Computed values

Calculations on arsenic incorporated on the selenium sublattice (As_Se) (site 2 of 3) in monoclinic MgSn₄Se₅ (space group C2/m, no. 12) (1-in-15 replacement) with r2SCAN (remark: doubtful: the cells may differ in a second way, such as a distortion that only some of them made, so their differences needn't come from the stated change) yield a lattice constant c of 17.44 Å, a mean distance from the doped site to its 6 nearest neighbours of 2.886 Å and a change in volume per atom of -0.880 %.
With PBEsol+D3(BJ), we obtain for cubic Sr₄Te₃S (space group Pm3̄m, no. 221) a bulk modulus of 43 GPa.
With r²SCAN+SOC, we obtain for a (100)-oriented surface of monoclinic Ta₅Mo (space group C2/m, no. 12) (thickness t = 19.6 Å) (remark: doubtful: it includes the strain energy of another functional's geometry) a surface energy of 2.76 J/m².
With HSE06, we obtain for a neutral sodium-on-indium antisite (Na_In) (site 1 of 2) in rhombohedral NaIn₂BiI₆ (space group R3, no. 146) (30 atoms/cell) a mean outward shift of the defect site's first shell of neighbours of -0.160 Å and a largest shift of a host atom of 0.265 Å.
With PBEsol, we obtain for phosphorus incorporated on the nitrogen sublattice (P_N) in cubic Ta₃Ga₂N (space group P4₁32, no. 213) (with 12.5% phosphorus) (remark: doubtful: the average over energy may be far from the value at the Fermi level itself, and can even change the other way) a density of states within about 0.4 eV of the Fermi level of 0.423 states/eV per atom.
With r2SCAN, we obtain for a neutral carbon monovacancy (V_C) (site 2 of 2) in monoclinic Hf₄Nb₂Al₃C₃ (space group C2/c, no. 15) (24-atom host supercell, chemical potentials taken from the elemental phases) a formation energy of 3.48 eV.
Calculations on the (110) surface of TiTaNbRu3 (space group P4mm) (4.3 Å film) with r2SCAN yield a work function of 4.41 eV.
Calculations on rhombohedral FeGa (space group R3̄m, no. 166) with PBEsol+DMFT yield a largest lasting moment of a d shell in the paramagnet of 1.640 μB and a largest instantaneous moment of a d shell of 2.243 μB.
Calculations on a (010) film of Hf2ZrIn3 (about 13 Å thick ({110} on the underlying tetragonal axes)) with HSE06 yield a theoretical band gap of 0.00 eV.
Calculations on a (112̄0)-oriented surface of rhombohedral RuCoNi₂ (space group R3̄m, no. 166) (thickness t = 5.1 Å) with PBEsol yield a net magnetic moment of 0.79 μB per atom.
Calculations on a neutral platinum monovacancy (V_Pt) (next to 6 La and 1 Ru) in rhombohedral La₆RuPt₂Pd (space group R3, no. 146) (30-atom host supercell, chemical potentials taken from the elemental phases) with r2SCAN yield a formation energy of 2.53 eV.
With r2SCAN, we obtain for the (100) surface of Zr2InAl (space group I4/mmm) (6.5 Å film) a mean distance to the nearest neighbour of 3.022 Å, a distance between the film's outermost nuclei of 4.638 Å and a shortest distance between two atoms of 2.982 Å.
With HSE06, we obtain for rhombohedral CaZn (space group R3̄m, no. 166) a density of states within about 0.2 eV of the Fermi level of 0.624 states/eV per atom and a mean Fermi velocity of 6.006 10⁵ m/s.
With r²SCAN+D3(BJ), we obtain for a sheet of PtSSe (space group C2/m) (2 layers) an electron affinity of 4.70 eV.
Calculations on cubic Ti₃Sb (space group Pm3̄m, no. 221) with LDA (VWN)+SOC yield a density of states within about 0.2 eV of the Fermi level of 1.540 states/eV per atom and a mean Fermi velocity of 2.261 10⁵ m/s.
Calculations on a neutral gallium-on-indium antisite (Ga_In) in tetragonal In₂Ga₂AlN₅ (space group I4̄m2, no. 119) (50 atoms/cell) with r2SCAN yield a theoretical widest gap near the Fermi level of 1.271 eV and a theoretical gap between filled and empty levels of 1.271 eV.
Calculations on orthorhombic bismuth selenide iodide (space group Pnma, no. 62) with r2SCAN yield a theoretical smallest direct gap of 1.893 eV. Experimentally, BiSeI (Pnma) has a smallest direct gap of 1.39 eV (film, room-temperature photoluminescence peak).
With N12, we obtain for a (001)-oriented surface of monoclinic Sc₃Zn₄Al₂ (space group C2/m, no. 12) (thickness t = 21.8 Å) (remark: doubtful: it includes the strain energy of another functional's geometry) a surface energy of 1.38 J/m².
With HSE06+D3(BJ), we obtain for monoclinic HgTcF₆ (space group C2/m, no. 12) (remark: doubtful: the cells may be in different spin or electronic states, so their differences needn't come from the stated change) a theoretical band gap of 0.00 eV.
Calculations on orthorhombic KNaPdS₂ (space group Cmc2₁, no. 36) with r2SCAN yield a lattice constant a of 3.610 Å, a lattice constant b of 11.09 Å and a lattice constant c of 11.15 Å.
Calculations on a (100)-oriented surface of tetragonal Ti₄Nb₄Ir (space group I4/mmm, no. 139) (thickness t = 9.6 Å) with r²SCAN+SOC yield a work function of 3.49 eV.
With HSE12, we obtain for tin incorporated on the magnesium sublattice (Sn_Mg) in orthorhombic MgZn₃Ga₂ (space group Immm, no. 71) (1-in-6 replacement) a density of states within about 0.4 eV of the Fermi level of 0.236 states/eV per atom.
With HSE06, we obtain for the (100) surface of LaGa2Al4 (space group Cmmm) (8.5 Å film) a work function of 3.98 eV.
Calculations on tetragonal Ti₂PtCu (space group P4/mmm, no. 123) with LDA yield a density of states within about 0.4 eV of the Fermi level of 1.122 states/eV per atom.
With GFN1-xTB (tight binding), we obtain for tetragonal Pb₄STe₂Se (space group I4/mmm, no. 139) (remark: doubtful: the cell and its end members may not have kept one structure) an energy of mixing from Pb4STe3 and Pb4SSe3 in the P4/mmm structure of 10.95 meV/atom.
Calculations on a (112̄0)-oriented surface of trigonal YCu₃P₂ (space group P3̄m1, no. 164) (thickness t = 5.9 Å) with PBEsol yield a density of states within about 0.2 eV of the Fermi level of 0.338 states/eV per atom.
With r²SCAN+D3(BJ)-ATM, we obtain for a (001)-oriented surface of monoclinic Ti₃V₂N₄ (space group C2/m, no. 12) (thickness t = 18.6 Å) a surface energy of 3.00 J/m².
Calculations on a (001)-oriented surface of MnP-type nickel monosilicide (thickness t = 11.0 Å) with PBEsol yield a density of states within about 0.2 eV of the Fermi level of 0.371 states/eV per atom.
With PET-OMAD-S (machine-learned potential), we obtain for a neutral Ge vacancy (site 2 of 5) in SnGe11 (space group C222) (24-atom cell, Sn-rich) a formation energy of 2.15 eV.
Calculations on a (101̄1)-oriented surface of rhombohedral Cu₃Si₂ (space group R3̄m, no. 166) (thickness t = 9.3 Å) with MACE-MPA-0 (machine-learned potential) yield a surface energy of 1.00 J/m².
With SCAN+rVV10, we obtain for wurtzite zinc monoxide (space group P6₃mc, no. 186) a theoretical widest gap near the Fermi level of 1.125 eV and a theoretical gap between filled and empty levels of 1.125 eV. As measured, it has a band gap of 3.35 eV (300 K).
Calculations on WNi3 (space group I4/mmm) with MACE-MPA-0 (machine-learned potential) yield a volume of 12.0 Å³ per atom.